Computed values

lorándite TlAsS2 was studied in DFT-r2SCAN, where its formation energy equals -0.33 eV/atom.
Within DFT (LDA), YbB6 (No. 221) is found to have a volume of 9.6 Å³/atom.
Within vdW-DF2, Cr5B3 (No. 140) is found to have a spin moment of Cr of 0.00 μB.
Within HSEsol, wurtzite ZnO (P63mc) is found to have a Debye temperature of 419 K. Measurements on ZnO (P63mc) find a Debye temperature of 416 K (wurtzite, extrapolated to 0 K).
Within SCAN, Zn2P2S6 (No. 12) is found to have a volume of 20.4 Å³/atom.
iseite (Mn2Mo3O8) was studied in BEEF-vdW, where its lattice constant a equals 5.850 Å and its lattice constant c equals 10.355 Å. When Mn2Mo3O8 (P63mc) is measured, a = 5.798, c = 10.271 Å (single crystal, 300 K, single-crystal X-ray diffraction).
NdFeO3 (Pnma) was studied in DFT-HSE06, where its volume equals 11.8 Å³/atom. When NdFeO3 (Pnma) is measured, the volume is 11.82 Å³/atom (293 K, diffraction).
SrZrO3 (No. 62) (on the r2SCAN structure) was studied in evGW0, where its calculated least direct gap equals 6.21 eV.
orthorhombic CrB was studied in rVV10, where its volume equals 8.4 Å³/atom. Experimentally, it has a volume of 8.50 Å³/atom (diffraction).
Within B3LYP, rock-salt NaBr (No. 225) is found to have a calculated band gap of 5.57 eV. As measured, it has a band gap of 7.1 eV.
Cr2O3 (No. 167) was studied in PBEsol+U (remark: on the crystal relaxed again in that), where its static dielectric constant equals 10.8. When it is measured, the static permittivity is 12.
1T-TiSe2 (P-3m1) was studied in MS2 (remark: the same as without the splitting, since it is a metal in MS2), where its highest phonon at Γ with LO-TO splitting equals 309 cm⁻¹.
Within AM05, γ′-Ni3Al (Pm-3m) is found to have an isotropic shear modulus of 97.6 GPa, an isotropic Young's modulus of 253 GPa, an isotropic Poisson's ratio of 0.296, an elastic constant C11 of 276 GPa, an elastic constant C12 of 172 GPa and an elastic constant C13 of 172 GPa. Experimentally, it has a shear modulus of 77 GPa (γ', polycrystalline average), a Young's modulus of 203.1 GPa (cubic L12, ceramic, 300 K), a Poisson's ratio of 0.305 (polycrystal, 298 K), a C11 of 230 GPa (L1_2, extrapolated to 0 K) and a C12 of 149 GPa.
cubic perovskite CaZrO3 was studied in r2SCAN+D4, where its volume equals 13.8 Å³/atom. In experiments on CaZrO3 (Pm-3m), the volume is 12.99 Å³/atom (diffraction).
Within r2SCAN+D3, tetragonal PbTiO3 (No. 99) is found to have a calculated band gap of 2.07 eV.
Within MS2, KSb5S8 (No. 7) is found to have a volume of 26.3 Å³/atom.
lacunar spinel GaV4Se8 (F-43m) was studied in MS2, where its calculated band gap equals 0.00 eV. In experiments on GaV4Se8 (F-43m), the band gap is 0.17 eV (cubic lacunar spinel, single crystal, 300 K, infrared reflectivity).
vysotskite (PdS) (No. 84) was studied in HSEsol, where its lattice constant a equals 6.386 Å and its lattice constant c equals 6.558 Å. Experimentally, PdS (P42/m) has a = 6.443, c = 6.623 Å (tetragonal).
Ba2Cu3O4Cl2 (No. 139) was studied in DFT-HSE06, where its Debye temperature equals 303 K.
Rb2CO3 (No. 14) was studied in revPBE (remark: it relaxed far from the starting structure), where its lattice constant a equals 6.095 Å, its lattice constant b equals 10.342 Å, its lattice constant c equals 7.963 Å and its cell angle β equals 92.40 degrees.
NaBrO3 (No. 198) was studied in rev-vdW-DF2, where its volume equals 15.0 Å³/atom. When it is measured, the volume is 15.09 Å³/atom (diffraction).
Within PBE0, zinc-blende CdSe (F-43m) is found to have a calculated band gap of 2.08 eV. In the lab, it shows a band gap of 1.7 eV (zincblende, 300 K).
ThS (No. 225) was studied in BEEF-vdW, where its formation energy equals -1.83 eV/atom. Measurements on it find a formation enthalpy of -94.5 kcal/mol, or -2.05 eV/atom (single crystal, 298 K).
Within DFT-HSE06, orthorhombic CaBr2 is found to have a lattice constant a of 6.634 Å, a lattice constant b of 6.909 Å and a lattice constant c of 4.376 Å. Experiment gives CaBr2 (Pnnm) a = 6.584, b = 6.871, c = 4.342 Å (diffraction, on the paper's own axes).